Calculated properties

Ni [P6/mmm, #191] was studied in DFT (PBE) (remark: doubtful: it includes the strain energy of another functional's geometry), where its energy relative to the fcc structure equals 128.1 meV/atom.

hcp Ag [P63/mmc] (started as hcp) was studied in DFT-LDA (remark: doubtful: it includes the strain energy of another functional's geometry), where its energy relative to the fcc structure equals 4.59 meV/atom.

Measurements on Sr (Fm-3m) find a longitudinal speed of sound of 2.7 km/s and a transverse speed of sound of 1520 m/s. Measurements on Sr (fcc, Fm-3m) find a Poisson's ratio of 0.28 (polycrystal, derived from measured elastic moduli) and a Debye temperature of 148 K. Within DFT (PBEsol), Sr [C2/m, #12] is found to have an energy relative to the fcc structure of 7.68 meV/atom, a Poisson's ratio (Hill average) of 0.267, a longitudinal speed of sound in a polycrystal of 2.793 km/s, a transverse speed of sound in a polycrystal of 1.575 km/s and an elastic Debye temperature of 139.7 K.

body-centered cubic Ru was studied in EAM (force field), where its energy relative to the fcc structure equals 64.13 meV/atom.